DFT results

TiWO5 in Pmn21, +1.6% biaxial strain in the (001) plane, other dimensions held; PBE; electron effective mass: 0.94 m_e
rock-salt CaSe in #225; GW (G₀W₀@PBE); calculated band gap: 3.7 eV [experimental value: band gap = 3.85 eV (NaCl type, single crystal, 2 K, indirect, X conduction band to Gamma valence band)]
cubic CsPbBr3 in #221; GW (G₀W₀@PBE); calculated band gap: 2.2 eV
tetragonal LaRhPb3 in #107; PBEsol; formation energy: -0.3 eV/atom
orthorhombic Co3Au3Sn2 in #38; PBEsol; volume: 16 Å³/atom
orthorhombic HfZr2Ni3Al3 in #38, (001)-plane biaxial strain: +4.5%; MACE-MPA-0 (machine-learned potential); energy relative to the unstrained cell: 36.37 meV/atom; mean in-plane stress, positive in tension: 7.482 GPa
C15 CaAl2; PBEsol; density of states within about 0.2 eV of the Fermi level: 0.471 states/eV per atom; melting point: 1433 K [experimental value: melting point = 1353 K]
tetragonal Bi2O2Se in #139, external pressure of 4.5 GPa; PBE; lowest optical phonon at the zone centre (negative if imaginary): 64.31 cm⁻¹
trigonal Ge7Si5 in #156; r2SCAN; lattice constant a: 3.920 Å; lattice constant c: 19.44 Å; density: 4.165 g/cm³; mean distance to the nearest neighbour: 2.398 Å; shortest distance from Si to its first shell of neighbours: 2.366 Å; longest distance from Si to its first shell of neighbours: 2.423 Å
hexagonal Zr5SiSn3 in #193; r2SCAN; density of states within about 0.4 eV of the Fermi level: 0.553 states/eV per atom
tetragonal Pt2Si, uniaxial [001] strain of +1.5%; CHGNet 0.3.0 (machine-learned potential); lowest optical phonon at the zone centre (negative if imaginary): 84.71 cm⁻¹
monoclinic SnMgO2 in #11; PBE+D3(BJ); volume: 16 Å³/atom
cubic MnRhIn2 in #225, external pressure of 3 GPa; LDA; density of states within about 0.2 eV of the Fermi level: 0.932 states/eV per atom; mean Fermi velocity: 3.244 10⁵ m/s; spin polarisation near the Fermi level: -47.71 %; largest spin moment on one atom: 3.232 μB
hexagonal Ni2SiGe2 in #194; PBE; volume: 14 Å³/atom
trigonal PbSi5C6 in #157; HSE06@PBE; calculated smallest direct gap: 3.490 eV
monoclinic NaGeI3 in #11; LDA (remark: doubtful); hole mass (harmonic mean over directions): 1.391 m_e
tetragonal RuFe2Pd in #123, external pressure of 2 GPa; PBEsol (remark: doubtful); volume: 13 Å³/atom
tetragonal LaZnPO in #129; PW91; hole mass (harmonic mean over directions): 0.419 m_e
monoclinic Li5TaO5 in #12; PBEsol; mean distance from the Ta site to its 6 nearest neighbours: 1.988 Å
tetragonal ordered In0.125Ga0.625Sc0.25N in #111, uniaxial [001] strain of +1%; GFN1-xTB (tight binding); volume: 12 Å³/atom
rock-salt AgCl; r2SCAN+rVV10; calculated smallest direct gap: 3.558 eV [experimental value: smallest direct gap = 5.1 eV (roughly, at an unstated temperature, from the absorption edge)]
YScO3 in P63/mmc, +2.4% biaxial strain in the (10-10) plane; PET-MAD-S 1.6 (machine-learned potential); energy relative to the unstrained cell: 10.62 meV/atom; mean in-plane stress, positive in tension: 5.209 GPa
monoclinic WTiSi4 in #12; BLYP; density of states within about 0.2 eV of the Fermi level: 0.359 states/eV per atom
rhombohedral InGaS3 in #161, (0001)-plane biaxial strain: +0.8%; HSE06@PBE (remark: doubtful: the step to a band edge, which was taken from another method's bands, may not hold here); calculated band gap: 0.9 eV [experimental value: unstrained InGaS3 (P61): band gap = 2.73 eV (imaging spectroscopic ellipsometry)]